Simulation summary

compound, symmetry, case, theory, remark, result, lab value
Ta5Ge3, "Fmmm, no. 69", "neutral germanium-site vacancy (V(Ge)) (9-fold site), supercell size: 32 atoms", WC, "doubtful: the average over energy may be far from the value at the Fermi level itself, and can even change the other way", electronic density of states near the Fermi level (within about 0.4 eV) 0.370 states/eV per atom, -
Cu3Se2, "Cm, no. 8", "chlorine-on-selenium substitution (Cl(Se)), sublattice concentration 1/12", WC, doubtful: it includes the strain energy of another functional's geometry, substitution energy E_sub -0.15 eV, -
K4PtNi, "R-3m, no. 166", "(11-20) surface plane, film thickness 8.0 Å", PBEsol, -, surface energy γ 0.25 J/m², -
diamond cubic Si, "Fd-3m, no. 227", -, PBEsol, -, a-axis lattice constant 5.436 Å, a = 5.43 Å (face-centred cubic)
Fe3Ni2, R-3m, "(0001) surface, 8.1 Å film", vdW-DF2, -, electronic density of states near the Fermi level (within about 0.2 eV) 1.162 states/eV per atom; spin polarisation in the vicinity of the Fermi level -70.86 %; largest atomic spin magnetic moment 3.108 Bohr magnetons, -
MgZn2O3, "P3m1, no. 156", -, PBEsol, -, theoretical VBM–CBM gap 1.22 eV, "MgZn2O3 (alloy, P63mc): band gap = 3.99 eV (film, optical transmission)"
herzenbergite (SnS), -, -, rev-vdW-DF2, -, a-axis lattice constant 11.35 Å; b lattice parameter 4.026 Å; unit cell dimension c 4.316 Å, "a = 11.188, b = 3.977, c = 4.318 Å (295 K, powder XRD, on the paper's own axes)"
NaLaOSe, R3m, "(11-20) surface, 8.0 Å film", r²SCAN, -, ionization potential 4.82 eV, -
SnGeSi, "C2/m, no. 12", "(001) surface plane, H-terminated 16.0 Å slab", r2SCAN+D3(BJ), doubtful: it includes the strain energy of another functional's geometry, E_surf with the bulk solid and H2 molecules as reference states 0.702 J/m², -
Na2LiF3, "P-3m1, no. 164", "(10-10) surface plane, film thickness 8.2 Å", PBE, -, theoretical VBM–CBM gap 5.14 eV, -
In2GaSeS3, "P3m1, no. 156", "cadmium-on-indium substitution (Cd(In)) (6-fold site), sublattice concentration 1/8", LDA, -, electronic density of states near the Fermi level (within about 0.4 eV) 0.329 states/eV per atom, -
ordered In0.5Al0.5P0.5Sb0.5, "R3m, no. 160", "germanium-on-antimony substitution (Ge(Sb)), Ge doping level: 14.3%", PBEsol, -, "a-axis lattice constant 4.162 Å; unit cell dimension c 21.15 Å; ⟨dNN⟩ (dopant site, 4-fold coordination) 2.525 Å; relative variation of the volume per atom -2.057 %", -
Cd2AlCr3S8, R-3m, -, PBE, -, density 4.012 g/cm^3; average nearest-neighbor distance 2.441 Å; a-axis lattice constant 7.314 Å; unit cell dimension c 17.80 Å; avg. distance from Cr to its 6 NNs 2.429 Å; avg. distance from Al to its 6 NNs 2.432 Å, -
GaAlN2, R-3m, -, PBE, -, mean clamped-ion dielectric constant 6.506, "Al0.5Ga0.5N (alloy, P63mc): electronic permittivity = 4.4 (film, in the basal plane, infrared ellipsometry)"
Cd2MnS3, Imm2, -, MACE-MPA-0 (machine-learned potential), -, Voigt–Reuss–Hill shear modulus 14.42 GPa; Young's modulus (Voigt–Reuss–Hill average) 39.57 GPa, -
TaWMoP3, "P3m1, no. 156", "neutral hydrogen at an interstitial site (H(i)), supercell size: 24 atoms", PBEsol, -, maximum change in position of a host atom 0.028 Å, -
Lu3ScS4, Pm-3m, "neutral S vacancy (next to 6 Lu), 32-atom cell", r2SCAN+SOC, -, electronic density of states near the Fermi level (within about 0.4 eV) 0.481 states/eV per atom, -
half-Heusler MgNiBi, -, -, PBE, -, formation energy per atom -0.21 eV/atom, -
ordered Zr0.25Ti0.75O2, "I-42m, no. 121", -, PBEsol, -, formation energy per atom -3.17 eV/atom, -
NiAs-type TiS, -, -, r²SCAN, -, volume 14.8 Å^3/atom, volume = 15.18 Å³/atom (diffraction)
Ti2CN, "P4/mmm, no. 123", "(110) surface plane, film thickness 10.7 Å", PBE, -, surface energy γ 1.40 J/m², -
ordered Hf0.6Zr0.4N, "R-3m, no. 166", "neutral zirconium-site vacancy (V(Zr)), supercell size: 30 atoms", PBEsol, -, average outward displacement of the defect's nearest neighbors 0.069 Å; maximum change in position of a host atom 0.083 Å, -
Ga3As2P, I-4m2, "(100) surface, 10.0 Å film", LDA, -, ionization potential 5.19 eV, -
Mn2P2As3Cl3, "P31m, no. 157", "free-standing 2D crystal, 2-layer-thick film", rev-vdW-DF2, -, net magnetization 0.86 μB/atom, -